Calculated properties

1. 3C-AlN: PET-OMAD-S (machine-learned potential) V/N 10 Å^3/atom [observed: AlN (P63mc): volume 10.43 Å³/atom (diffraction)]
2. hexagonal N in P6_3/mmc, +1.5% [11-20] uniaxial strain: HSE06+BSE ground-state direct-exciton binding energy 6.227 eV, energy of the first bright exciton 7.436 eV, refractive index at 589 nm including excitonic effects 1.390 [observed: unstrained N2 (solid): refractive index 1.22 (at 488 nm, 60 K)]